First-principles data

Within PBEsol, V2O5 (space group I4/mmm) (at 4 GPa) is found to have a volume of 15 Å³ per atom. Experimentally, V2O5 (Pmmn) at ambient pressure has a volume of 12.65 Å³/atom (diffraction).